Computed values

| Compound | Symmetry | Method | Theoretical band gap Eg [eV] | expt. |
|---|---|---|---|---|
| LaCo4Si3P9 | R3 | DFT-HSE06 | 0.08 | - |
| molybdenum trioxide | P6₃/m, No. 176 | r²SCANh | 4.11 | MoO3 (orthorhombic alpha-MoO3, Pnma): band gap 3.2 eV |
| Sr₄In₂N | I4₁/amd, No. 141 | DFT-HSE06 | 0.00 | - |
| RbNb₂O₄ | Pmmn, No. 59 | DFT-r2SCAN | 0.00 | - |
| Cu3SbTe4 | I-42m | r²SCAN+rVV10 | 0.00 | - |
| Tl₃BaSr₈PdNb₁₁O₄₀ | Pm, No. 6 | r²SCANh | 2.15 | - |
| calcium carbonate | R3m, No. 160 | DFT-r2SCAN | 4.89 | - |
| Cu₂ZrSe₃ | C2/m, No. 12 | DFT-HSE06 | 1.06 | - |
| Ac₄TeSeS₄ | P2₁/m, No. 11 | DFT-HSE06 | 1.35 | - |
| MgGaP₁₂ON₂₁ | P2₁/m, No. 11 | DD-r²SCANH with spin-orbit coupling | 4.14 | - |
| lithium scandate | R3̄m, No. 166 | GW (G0W0 from r²SCAN) | 6.64 | - |
| YS2 | P21/c | DFT-HSE06 | 1.13 | - |
| CsNaLa2Th5Sb8 | P2/m | DFT-HSE06 | 0.00 | - |
| MgCdTeSe | R3m, No. 160 | DFT-HSE06 | 1.83 | - |
| Sc₂₃SnSe₂₄S₂₄ | P1̄, No. 2 | DFT-HSE06 | 0.37 | - |
| TlBiGe₂O₆ | P1̄, No. 2 | DFT-HSE06 | 3.85 | - |